Calculated properties

BeZn3Te4 in R3m
functional: HISS+SOC
calculated smallest direct gap: 2.661 eV

Cs2KRbAu4Se4 in Imm2, +2% uniaxial strain along [100]
functional: HISS
calculated smallest direct gap: 3.167 eV

As₂Se₃ in P-3m1, #164, +2.4% biaxial strain parallel to (0001), zero out-of-plane strain
functional: rev-vdW-DF2
calculated smallest direct gap: 0.359 eV
measured: unstrained As2Se3 (phase not stated): smallest direct gap 2.2 eV (single crystal, optical absorption and photoconduction)

VGaO₄ in Fd-3m, #227
functional: DD-RSH-CAM
calculated smallest direct gap: 6.230 eV

ScKTe2 in P-3m1, on the lattice of ScAgTe2
functional: GGA-PBEsol
calculated smallest direct gap: 0.667 eV

MgBa₄Se₅ in R-3m, #166
functional: HSE06
calculated smallest direct gap: 2.955 eV
hole eff. mass (directional harmonic avg.): 0.625 m_e

CuMgKSe₂ in P2/c, #13, P = 2 GPa
functional: HSE06
calculated smallest direct gap: 3.162 eV

CdSnS₂ in P3m1, #156
functional: mTASK
calculated smallest direct gap: 2.165 eV

ordered AlP₀.₂₅As₀.₅Sb₀.₂₅ in R3m, #160, +3% uniaxial deformation along [0001], cell otherwise fixed
functional: HSE06
calculated smallest direct gap: 1.202 eV

CdCaO₂ in R-3m, #166
functional: r²SCAN
calculated smallest direct gap: 3.015 eV
measured: Cd0.5Ca0.5O (alloy, Fm-3m): optical gap 2.83 eV

ordered Cd₀.₅Zn₀.₅S₀.₅Se₀.₅ in R3m, #160
functional: HSE06
calculated smallest direct gap: 1.647 eV
measured: Cd0.5Zn0.5S0.5Se0.5 (wurtzite, P63mc): band gap 2.43 eV (film, 300 K, optical transmission)

spinel In₂CdO₄ in Fd-3m, #227, +2.4% biaxial strain parallel to (111), zero out-of-plane strain
functional: DD-RSH-CAM
calculated smallest direct gap: 3.405 eV